monoclinic Zn6SeTe5 [Cm]; PBE+D3; hole mass (harmonic mean over directions): 0.199 m_e
Cr2Te2P, free-standing 2D crystal; DFT (r2SCAN) (remark: not the ground state); theoretical band gap: 0.00 eV
trigonal Mg2GeO4 [P-3m1]; DFT-PBE; static permittivity: 9.0
Al3GaO6 [R-3], R-3 order with 50% unlike pairs; DFT-PBE (remark: doubtful: it includes the strain energy of another functional's geometry); energy relative to the R3 order: 3.404 meV/atom
tetragonal RbCuScN2 [P-4m2], +3% axial strain along [100] at fixed cross-section; SevenNet-l3i5 (machine-learned potential); energy relative to the unstrained cell: 5.103 meV/atom; uniaxial stress, positive in tension: 2.825 GPa
monoclinic ordered Sc0.5Ga0.5N [C2/m], +1% equibiaxial strain in (001); PET-MAD-S 1.6 (machine-learned potential); energy relative to the unstrained cell: 2.652 meV/atom; mean in-plane stress, positive in tension: 3.951 GPa
B2 LuAu [Pm-3m], +2% biaxial strain in the (001) plane; DFT (r2SCAN) (remark: doubtful: the k-mesh, or the interpolation on it, may be too coarse); density of states within about 0.2 eV of the Fermi level: 0.470 states/eV per atom
orthorhombic Y2V2Rh3Al7 [Cmcm]; DFT-PBE; lattice constant a: 13.37 Å; lattice constant b: 7.748 Å; lattice constant c: 9.042 Å
orthorhombic HfZr2O6 [Immm], pressure: 5 GPa; DFT (LDA); theoretical smallest direct gap: 3.650 eV
monoclinic CsYNi4As4 [C2/m]; DFT (LDA); density of states within about 0.2 eV of the Fermi level: 0.604 states/eV per atom
tetragonal ordered AlP0.8As0.2 [I-4], uniaxially strained by -1.2% along [001]; GFN1-xTB (tight binding); energy relative to the unstrained cell: 0.619 meV/atom; uniaxial stress, positive in tension: -0.760 GPa
sigma-Ta2Al, uniaxially strained by +1% along [110]; DFT (r2SCAN); volume: 17.1 Å³/atom
La2YLuO6 [Pm], -0.8% biaxial strain in the (100) plane; hybrid DFT (HSE06); theoretical band gap: 5.52 eV
Se [P3121], -1.5% biaxial strain in the (0001) plane; PET-OMat-S+D3(BJ) (machine-learned potential); lowest optical phonon at the zone centre (negative if imaginary): 116.2 cm⁻¹
orthorhombic TiSi2O6 [C222]; DFT (r2SCAN); volume: 15.6 Å³/atom
monoclinic AuAgPb3 [C2], uniaxially strained by -3% along [001]; PET-MAD-S 1.6 (machine-learned potential); energy relative to the unstrained cell: 1.286 meV/atom; uniaxial stress, positive in tension: -0.556 GPa
monoclinic Hf4Ir7Co [C2/m]; DFT (r2SCAN) (remark: doubtful: it includes the strain energy of another functional's geometry); energy of formation: -0.67 eV/atom
orthorhombic Li2FeV3O8 [Cmc21]; PBE+U; largest spin moment on one atom: 4.290 μB
AlPO4 [I-4]; WC; mean electron mass: 0.57 m_e
monoclinic In5Al2GaS8 [C2]; DFT-PBEsol; volume: 22.7 Å³/atom
tetragonal YCoGa5 [P4/mmm], pressure: 1.5 GPa; DFT (r2SCAN); density of states within about 0.2 eV of the Fermi level: 0.246 states/eV per atom
hexagonal Cd2AsI [P-6m2]; MACE-MPA-0 (machine-learned potential) (remark: without LO-TO splitting); top optical phonon: 133 cm-1
orthorhombic FePdB [Ima2]; DFT-PBEsol; net moment: 0.79 μB/atom
rock-salt YBi; MACE-MPA-0 (machine-learned potential); shear modulus (Hill average): 30.46 GPa; Young's modulus (Hill average): 76.37 GPa; elastic constant C11: 120.9 GPa; elastic constant C12: 17.02 GPa; elastic constant C44: 20.98 GPa
trigonal ordered In0.5Al0.5N [P3m1], uniaxially strained by -1% along [0001]; WC; energy relative to the unstrained cell: 1.191 meV/atom; uniaxial stress, positive in tension: -2.788 GPa
Ba2ZrTiO6 [P4/mmm], +1.5% uniaxial strain along [110]; MACE-MPA-0 (machine-learned potential); energy relative to the unstrained cell: 2.279 meV/atom; uniaxial stress, positive in tension: 3.398 GPa
o-HfO2 [Pca21]; DFT (r2SCAN); volume: 11.0 Å³/atom; vs experimental value: HfO2 (P21/c): volume 11.53 Å³/atom (diffraction)
tetragonal ordered TiGa0.5Al0.5 [P4/mmm], +1.5% equibiaxial strain in (001); DFT (r2SCAN); volume: 16.0 Å³/atom
monoclinic ErNbMo2 [P2/m], at the lattice parameters of ZrNbMo2; DFT-PBEsol; net moment: 0.68 μB/atom
monoclinic Mn4GaAlP4 [C2/m]; DFT-PBEsol; theoretical band gap: 0.00 eV
Cs2PtAuF6 [Fm-3m]; DFT-PBE; lattice constant a: 9.210 Å; density: 6.563 g/cm³; mean distance to the nearest neighbour: 2.351 Å
hexagonal ordered Ru2Ge0.5Si0.5 [P-6]; PET-OMat-S (machine-learned potential); volume: 14.1 Å³/atom